DFT results

sulvanite-type Cu3TaSe4 in P-43m
functional: r2SCAN
r2SCAN high-frequency relative permittivity: 6.56

perovskite IrO3Sr, (010) facet, slab: large
functional: r2SCAN
adsorption energy of CH3 calculated with the r²SCAN functional: -0.40 eV

CoFeGe4 in Cmmm, No. 65, (010) facet
functional: r2SCAN
surface formation energy: 1.25 J/m2

BaRh2B2 in I4/mmm
functional: r2SCAN
average volume per atom: 17.5 A^3/atom
experiment: volume 17.24 Å³/atom (diffraction)

Mg6SSe5 in C2/m, No. 12
functional: r2SCAN+U, scaled to measurement
Eem(Mn²⁺) from r²SCAN+U: 1.87 eV

Bi2SnTe4 in R-3m, No. 166
functional: rev-vdW-DF2
net magnetic moment μ: 0.00 μB per atom

Fe10LuSi2 in C2/m, No. 12
functional: r2SCAN
highest magnetic moment on any atom: 2.77 Bohr magnetons
magnetic polarization J: 1.69 T
modulus of the electron spin polarization P(EF): 31 %
min(E_non-FM) − EFM: 150 meV per magnetic atom

HfN4Sc3 in Cmmm, No. 65
functional: r2SCAN
average volume per atom: 11.4 A^3/atom

NbPV in Pnma, No. 62
functional: r2SCAN+rVV10
calculated density: 6.98 g/cm^3
E_compound − E_competing phases: -90 meV/atom
cohesive energy (E_coh): 6.10 eV/atom
total DOS at the Fermi energy: 0.60 per eV per atom

B2S4Sr in P21/c, No. 14, (001) facet
functional: r2SCAN
surface formation energy: 0.39 J/m2

Zr6Pb2O in P4/mnc
functional: r2SCAN
net magnetic moment μ: 0.00 μB per atom

Ga2O6Sr3 in I4/mmm, No. 139, Cu substituting for Ga
functional: r2SCAN, against HSE06's band edges
donor ionization energy ΔED from the conduction band edge: 2.18 eV
acceptor ionization energy ΔEA from the valence band edge: 1.31 eV
depth of the defect's deepest level from the nearer band edge: 1.31 eV

O4SnTi in Cmmm, No. 65
functional: the study of doping limits (r2SCAN+rVV10, against HSE06's band edges)
upper limit of the Fermi level under n-type doping, measured down from the CBM: -0.36 eV
p-type pinning energy relative to the VBM: 1.09 eV

CuPr3Si3 in Imm2, No. 44
functional: r2SCAN+rVV10
remark: 4f moments left out; the magnetic order is undecided
net magnetic moment μ: 0.00 μB per atom

Ba2CuIO2 in P21/m, No. 11
functional: r2SCAN+rVV10
average volume per atom: 27.9 A^3/atom
experiment: volume 28.10 Å³/atom (diffraction)

Hf5N6Sc in C2/m, No. 12
functional: PBEsol
net magnetic moment μ: 0.00 μB per atom